First-principles data

According to PBE+U, P2FeGaO6 (space group R3m) has an average electron effective mass of 1.55 mₑ.
According to SevenNet-l3i5 (machine-learned potential), Al$_2$LuLaO$_6$ (space group Fm$\bar{3}$m, #225) (remark: without LO-TO splitting) has a highest Γ-point phonon frequency of 793 1/cm.
At the DFT (PBEsol) level, Ga4As3P (space group Pmm2) shows a lowest zone-centre optic mode frequency (negative when imaginary) of 72.03 1/cm.
According to DFT (PBE), pyrargyrite silver orthothioantimonite (under 2 GPa) has a length of lattice vector a of 10.78 Å, a unit cell dimension c of 9.208 Å, a crystallographic density D$_x$ of 5.825 g/cc, a nearest-neighbor distance averaged over all atoms of 2.437 Å, a shortest bond length from S to its first coordination sphere of 2.426 Å and a maximum distance from S to its first-shell neighbors of 2.501 Å. Experimentally, Ag3SbS3 (R3c) at ambient pressure has a = 11.04, c = 8.72 Å (diffraction) and a density of 5.85 g/cm³.